Task: estimate the r2SCAN+D4 result for ordered Ga0.5Al0.5Sb [R3m].
Answer: bulk modulus B 56 GPa

Task: estimate the MACE-MPA-0 (machine-learned potential) result for AlCNi3 [Pm-3m].
Answer: bulk modulus B 185 GPa

Q: What does PET-OMat-S (machine-learned potential) give for GeNi2Pt2Si3 [Pm]?
A: The bulk modulus B is 157 GPa.

Q: What does SevenNet-l3i5 (machine-learned potential) give for NiPdSn8 [C222]?
A: The bulk modulus B is 53 GPa.

Q: What does DFT (PBE) give for double perovskite Cs2AgInBr6 [Fm-3m]?
A: The bulk modulus B is 22 GPa.

Q: What does PBE+D4 give for ordered AlP0.5As0.5 [R3m]?
A: The bulk modulus B is 80 GPa.

Task: estimate the EAM (force field) result for intermetallic W4CoAl7 [Imm2] (remark: doubtful: it relaxed to a cell whose proportions differ from the given one's by over 8%).
Answer: bulk modulus B 91 GPa

Q: What does DFT (PBE) give for vanadium dioxide (VO2) [P21/c]?
A: The bulk modulus B is 211 GPa.
Experimentally, it has a bulk modulus of 194 GPa (monoclinic M1, single crystal, 300 K, single-crystal XRD equation of state).